Task: estimate the r²SCAN result for Cd1 Sc2 Te4 (space group No. 82).
Answer: D<sub>calc</sub> 4.512 g/cm³, ⟨d<sub>NN</sub>⟩ 2.808 Å, lattice parameter a 6.408 Å, unit-cell edge length c 12.77 Å and mean Te-site bond distance (CN = 3) 2.819 Å

Q: What does PET-OMat-S (machine-learned potential) give for Hg5 S1 Se5 Zn1 (space group No. 6)?
A: The G<sub>H</sub> is 15.70 GPa, the E<sub>Hill</sub> is 42.04 GPa, the ν<sub>H</sub> is 0.339, the v<sub>L</sub> (polycrystal) is 2.995 km/s, the S-wave velocity of the polycrystalline material is 1.479 km/s and the Θ<sub>D</sub> (elastic) is 161.2 K.

Q: What does MACE-MPA-0 (machine-learned potential) give for Al1 N5 Nb1 W3 (space group No. 156)?
A: The E<sub>f</sub> is -0.51 eV/atom.

Task: estimate the GGA-PBEsol result for Al3PAs2 (space group I-4m2).
Answer: lattice parameter a 3.966 Å, unit-cell edge length c 16.81 Å, D<sub>calc</sub> 3.287 g/cm³ and ⟨d<sub>NN</sub>⟩ 2.419 Å

Task: estimate the PET-MAD-S 1.6+D3(BJ) (machine-learned potential) result for Sr2H2ClBr (space group P4mm) (+1.6% uniaxial strain along [100]).
Answer: total energy per atom referenced to zero strain 0.884 meV per atom and σ (uniaxial, tension positive) 0.884 GPa

Task: estimate the PET-MAD-S 1.6 (machine-learned potential) result for S3 Se5 Sn4 (space group No. 8) (+1% equibiaxial strain in (010)).
Answer: total energy per atom referenced to zero strain 1.256 meV per atom and average in-plane stress (tensile positive) 0.801 GPa

Task: estimate the r2SCAN+D3(BJ) result for germanium tetraiodide (space group No. 215).
Answer: lowest optical-branch frequency at the BZ center (negative for an imaginary mode) 41.65 cm⁻¹

Task: estimate the GGA-PBEsol result for YAlO3 (space group R-3) (+0.5% biaxial strain in the (0001) plane).
Answer: calculated E<sub>gap</sub> 4.68 eV

Q: What does SevenNet-0 (machine-learned potential) give for Nb<sub>4</sub>C<sub>3</sub>Si MAX phase (-3% uniaxial deformation along [0001], cell otherwise fixed)?
A: The total energy per atom referenced to zero strain is 12.32 meV per atom and the σ (uniaxial, tension positive) is -11.38 GPa.

Q: What does HSE03 give for Ba1 Bi1 Hf1 Na1 O6 (space group No. 216)?
A: The calculated E<sub>gap</sub> is 2.88 eV.

Task: estimate the PET-OMat-S (machine-learned potential) result for MoNbN (space group P3m1).
Answer: lowest optical-branch frequency at the BZ center (negative for an imaginary mode) 133.5 cm⁻¹

Task: estimate the GGA-PBE result for silicon (space group No. 221).
Answer: electronic density of states near the Fermi level (within about 0.2 eV) 0.434 states/eV per atom and ⟨v<sub>F</sub>⟩ 13.08 10⁵ m/s

Q: What does EAM (force field) give for Fe2CoNi (space group Fm-3m)?
A: The compression modulus is 157 GPa.

Task: estimate the GGA-PBEsol result for Bi1 K1 Mg1 (space group No. 129).
Answer: average volume per atom 33.0 Å³/atom

Q: What does MACE-MPA-0 (machine-learned potential) give for Zn4ZrP2Sb2 (space group P4/mmm)?
A: The E<sub>f</sub> is -0.19 eV/atom.

Task: estimate the r²SCAN result for K3 O8 Ta1 (space group No. 121) (-0.8% equibiaxial strain in (001)).
Answer: electron effective mass 1.55 m_0

Task: estimate the PET-MAD-S 1.6 (machine-learned potential) result for Cu4 Rb1 Te3 (space group No. 123) (+1.5% equibiaxial strain in (001)).
Answer: total energy per atom referenced to zero strain 1.435 meV per atom and average in-plane stress (tensile positive) 0.630 GPa

Task: estimate the GGA-PBEsol result for Cd1 Hg2 Se1 Te2 (space group No. 44).
Answer: average volume per atom 32.4 Å³/atom

Q: What does MACE-MPA-0 (machine-learned potential) give for Si2 Ta1 V1 (space group No. 25) (remark: doubtful: it relaxed to a cell whose proportions differ from the given one's by over 8%)?
A: The G<sub>H</sub> is 67.28 GPa, the E<sub>Hill</sub> is 178.3 GPa, the ν<sub>H</sub> is 0.325, the v<sub>L</sub> (polycrystal) is 5.639 km/s, the S-wave velocity of the polycrystalline material is 2.871 km/s and the Θ<sub>D</sub> (elastic) is 391.4 K.

Task: estimate the Stillinger-Weber (force field) result for gallium nitride (under uniaxial strain of +1% in the [0001] direction).
Answer: total energy per atom referenced to zero strain 1.100 meV per atom and σ (uniaxial, tension positive) 3.086 GPa

Q: What does SevenNet-0 (machine-learned potential) give for O8 Si2 Sn1 Ti1 (space group No. 59)?
A: The E<sub>f</sub> is -2.40 eV/atom.

Task: estimate the rev-vdW-DF2 result for C5 Ge3 Pb5 Sn3 (space group No. 156).
Answer: electronic density of states near the Fermi level (within about 0.4 eV) 0.313 states/eV per atom

Q: What does revPBE+D3(BJ) give for As3 O14 P1 Si2 (space group No. 1)?
A: The electron effective mass is 0.52 m_0.

Task: estimate the WC result for Au1 In1 (space group No. 8).
Answer: electronic density of states near the Fermi level (within about 0.2 eV) 0.368 states/eV per atom

In experiments on unstrained MnS (F-43m), the volume is 21.95 Å³/atom (diffraction).
Task: estimate the GGA-PBE result for manganese sulfide (space group No. 119) (+1% equibiaxial strain in (001)).
Answer: average volume per atom 20.8 Å³/atom

When SrSnO3 (Pnma) at ambient pressure is measured, the volume is 13.13 Å³/atom (diffraction).
Task: estimate the rigid-ion Morse (force field) result for tetragonal strontium stannate (space group No. 140) (at 2.5 GPa).
Answer: average volume per atom 13.2 Å³/atom

Task: estimate the GGA-PBE result for Cu1 H2 K1 O2 (space group No. 38) (at 6 GPa).
Answer: calculated E<sub>gap</sub> 0.00 eV

Task: estimate the GGA-PBEsol result for PtInGa (space group F-43m).
Answer: E<sub>f</sub> -0.48 eV/atom

Task: estimate the GGA-PBEsol result for Ge1 Hf1 N8 Si4 (space group No. 216).
Answer: compression modulus 264 GPa

Q: What does GLLB-SC give for a two-dimensional crystal of O4 Pb1 Sn3?
A: The calculated E<sub>g</sub> (direct) is 4.777 eV.

Task: estimate the r²SCAN result for Si5 Sn3 (space group No. 6).
Answer: mean Sn-site bond distance (CN = 4) 2.626 Å

Task: estimate the GGA-PBE result for tungsten phosphide (space group No. 187).
Answer: lowest optical-branch frequency at the BZ center (negative for an imaginary mode) 390.3 cm⁻¹